At the GGA-PBEsol level, ordered Hf₀.₂₅Zr₀.₇₅Ag₂ (space group Immm, orthorhombic) shows a heat of formation of -0.1 eV/atom.

At the TPSS level, AgZnPO₄ (space group I4̄, tetragonal) (remark: doubtful: it includes the strain energy of another functional's geometry) shows a heat of formation of -1.6 eV/atom.

At the GGA-PBEsol level, MgCdZn₂S₄ (magnesium cadmium zinc sulfide) (space group Cm, monoclinic) shows a heat of formation of -0.9 eV/atom.

According to PET-OMat-S (machine-learned potential), Y₃Zn₂Ga intermetallic (space group P4/mmm, tetragonal) has a heat of formation of -0.5 eV/atom.

According to r²SCAN, In₃Ga₃Al₂Sb₈ (indium gallium aluminum antimonide) (space group R3m, rhombohedral) has a heat of formation of -0.2 eV/atom.

At the r²SCAN level, BeMg₃STe₃ (space group R3m, rhombohedral) shows a heat of formation of -1.0 eV/atom.

At the HSE level, KHCl2 (space group R-3m) shows a heat of formation of -1.3 eV/atom.

At the vdW-DF-cx level, TiRu intermetallic (space group Pnma, orthorhombic) shows a heat of formation of -0.4 eV/atom. Experiment gives TiRu (Pm-3m) a formation enthalpy of -154 kJ/mol, or -0.798 eV per atom (by calorimetry).

According to optB88-vdW, RbAgMgCl₄ (rubidium silver magnesium chloride) (space group I4mm, tetragonal) (remark: doubtful: it includes the strain energy of another functional's geometry) has a heat of formation of -1.6 eV/atom.

At the r2SCAN+SOC level, In₃P₂Sb (space group Imm2, orthorhombic) (remark: doubtful: it includes the strain energy of another functional's geometry) shows a heat of formation of -0.3 eV/atom.

According to LAK, NaCd₂GaSe₄ (sodium cadmium gallium selenide) (space group Pmn2₁, orthorhombic) (remark: doubtful: it includes the strain energy of another functional's geometry) has a heat of formation of -0.9 eV/atom.

According to PET-OMAD-S (machine-learned potential), Sr₅Mg₃Ge₄ (strontium magnesium germanide) (space group P4̄3m, cubic) has a heat of formation of -0.4 eV/atom.